{"formula": "Mg8Ni5PdCu2", "sg": "P2/m", "xc": "EAM (force field)", "highest phonon frequency at q = 0 for the cell used in the calculation [1/cm]": 338.6}
{"formula": "W3Ag2", "sg": "C2/m", "case": "(110) surface, 8.4 Å film", "xc": "DFT-r2SCAN", "remark": "doubtful: it includes the strain energy of another functional's geometry", "γ_surf [J m⁻²]": 2.2}
{"formula": "Sr3In2P4(001) slab", "sg": "Pnnm", "case": "4.3 Å slab", "xc": "TASK", "ionization potential [eV]": 3.7}
{"formula": "Co5CuAl6", "sg": "Cmmm", "case": "neutral Al vacancy (next to 6 Al, 6 Co and 2 Cu), 36-atom cell, from the pure elements", "xc": "DFT-HSE06", "remark": "doubtful: it includes the strain energy of another functional's geometry", "formation energy E_f [eV]": 3.2}
{"formula": "Hf3Ti2In3(11-20) slab", "sg": "P63/mcm", "case": "8.2 Å slab", "xc": "DFT-HSE06", "remark": "doubtful: it includes the strain energy of another functional's geometry", "γ_surf [J m⁻²]": 1.9}
{"formula": "Ti3AlO(110) slab", "sg": "Cmcm", "case": "8.7 Å slab", "xc": "DFT-r2SCAN", "work function Φ [eV]": 3.5}
{"formula": "Hf2PdSi2(100) slab", "sg": "Immm", "case": "3.8 Å slab", "xc": "SevenNet-l3i5 (machine-learned potential)", "γ_surf [J m⁻²]": 1.9}
{"formula": "Sn2AsTe", "sg": "R-3m", "xc": "DFT-PBEsol", "Debye temperature from elastic wave velocities [K]": 162.9}
{"formula": "Nb3TeCl7", "case": "neutral Cl vacancy (site 2 of 3) in a sheet, 33-atom cell", "xc": "DFT-r2SCAN", "theoretical largest energy gap near the Fermi level [eV]": 0.663, "theoretical HOMO-LUMO energy gap ΔEHL [eV]": 0.028}
{"formula": "Ga6Al2P4SbAs3", "sg": "Cm", "xc": "DFT-r2SCAN", "cell volume per atom [Å³/atom]": 22}
{"formula": "stannite-type Cu2CdGeTe4", "case": "point defect As_Te, 1 out of 16", "xc": "optB86b-vdW", "remark": "doubtful: it includes the strain energy of another functional's geometry", "ΔE_sub [eV]": 0.5}
{"formula": "terbium dodecaboride", "sg": "Fm-3m", "xc": "DFT-HSE06", "remark": "doubtful: the run may have ended in a false, metastable or unconverged electronic or spin state", "magnetic moment per atom [μ_B/atom]": 0.5}
{"formula": "SrMg2InSn", "sg": "I4mm", "xc": "DFT-PBEsol", "cell volume per atom [Å³/atom]": 27}
{"formula": "V8O", "sg": "P42/mnm", "xc": "DFT-HSE06", "cell volume per atom [Å³/atom]": 12}
{"formula": "Cr2Ir", "sg": "Fd-3m", "case": "Cu substituting for Cr, 1 in 16", "xc": "vdW-DF-cx", "remark": "doubtful: it includes the strain energy of another functional's geometry", "ΔE_sub [eV]": 1.2}
{"formula": "TiCuAl", "sg": "P-6m2", "case": "neutral point defect V_Ti, cell size N_atoms = 36", "xc": "DFT-PBEsol", "electronic DOS in a window of about ±0.4 eV centered on the Fermi energy [states/eV per atom]": 0.779}
{"formula": "Ag4In", "sg": "I4/m", "xc": "SCAN+rVV10", "electronic DOS in a window of about ±0.4 eV centered on the Fermi energy [states/eV per atom]": 0.276}
{"formula": "vanadium monoboride", "sg": "Pnma", "xc": "SCAN+rVV10", "remark": "doubtful: the cell isn't fully relaxed", "cell volume per atom [Å³/atom]": 9, "experiment": "VB (Cmcm): volume 9.43 Å³/atom (diffraction)"}
{"formula": "fluorite-type cobalt disilicide", "case": "point defect Pd_Si, 1 out of 32", "xc": "vdW-DF3-opt1", "electronic DOS in a window of about ±0.4 eV centered on the Fermi energy [states/eV per atom]": 0.404}
{"formula": "Au3Al2", "sg": "Pnma", "case": "point defect In_Au (next to 6 Al and 4 Au), 1 out of 24", "xc": "DFT (LDA)", "electronic DOS in a window of about ±0.4 eV centered on the Fermi energy [states/eV per atom]": 0.238}
{"formula": "Ni2GaSi(110) slab", "sg": "P4/mmm", "case": "3.9 Å slab", "xc": "DFT-HSE06", "work function Φ [eV]": 4.9}
{"formula": "W3ReSSe7", "sg": "Pm", "xc": "DFT-r2SCAN", "remark": "doubtful: it includes the strain energy of another functional's geometry", "heat of formation [eV/atom]": -0.5}
{"formula": "SrCaMnSe3", "sg": "Cmcm", "case": "P substituting for Se (6-fold site), 1 in 18", "xc": "DFT-r2SCAN", "remark": "not the ground state", "total spin magnetic moment of the cell [Bohr magnetons]": 29, "largest on-site spin moment [Bohr magnetons]": 4.321}
{"formula": "Y2CuGa(110) slab", "sg": "Fm-3m", "case": "7.4 Å slab", "xc": "optB88-vdW", "theoretical energy gap [eV]": 0.0}
{"formula": "CoAgCu(110) slab", "sg": "C2/m", "case": "10.1 Å slab", "xc": "DFT-HSE06", "theoretical energy gap [eV]": 0.0}
{"formula": "Hf8Co4CuRh3", "sg": "I4/mmm", "xc": "DFT-PBEsol", "heat of formation [eV/atom]": -0.5}
{"formula": "B2 nickel monoaluminide", "sg": "Pm-3m", "case": "point defect Hf_Ni, 1 out of 16", "xc": "optB86b-vdW", "remark": "doubtful: it includes the strain energy of another functional's geometry", "ΔE_sub [eV]": 2.9}
{"formula": "kesterite Cu2ZnSnSe4", "sg": "I-4", "case": "W substituting for Sn, 1 in 5", "xc": "r2SCAN+D3(BJ)-ATM", "total spin magnetic moment of the cell [Bohr magnetons]": 2, "largest on-site spin moment [Bohr magnetons]": 1.242}
{"formula": "ZrMoAl6", "sg": "P4/mmm", "case": "neutral point defect V_Mo, cell size N_atoms = 32", "xc": "PBEsol+U", "electronic DOS in a window of about ±0.4 eV centered on the Fermi energy [states/eV per atom]": 0.248}
{"formula": "Y4Ag3Zn", "sg": "P4/mmm", "case": "(110) surface, 12.6 Å film", "xc": "DFT-HSE06", "theoretical energy gap [eV]": 0.0}
{"formula": "SrInP(100) slab", "sg": "Pnma", "case": "14.8 Å slab", "xc": "SCAN+rVV10", "remark": "doubtful: it includes the strain energy of another functional's geometry", "γ_surf [J m⁻²]": 0.9}
{"formula": "Fe6Co2Pt", "sg": "Immm", "xc": "DFT-PBEsol", "remark": "doubtful: the cell and its end members may not have kept one structure", "mixing energy relative to Co8Pt and Fe8Pt in the I4/mmm structure [meV atom⁻¹]": -9.213}